Benchmark for fcc PdH

Volume: calculated: vdW-DF2 9.77 Å³/atom; LDA 8.24 Å³/atom; OFR2 8.5 Å³/atom; MS2 8.5 Å³/atom; BLYP 9.36 Å³/atom; PBE 8.82 Å³/atom; PBEsol 8.44 Å³/atom; HSEsol 8.32 Å³/atom; revPBE 8.96 Å³/atom; HSE06 8.56 Å³/atom; r2SCAN 8.62 Å³/atom; revTPSS 8.5 Å³/atom; rVV10 9.06 Å³/atom; PBE0 8.57 Å³/atom | expt.: 8.12 Å³/atom (diffraction); 8.52 Å³/atom (diffraction)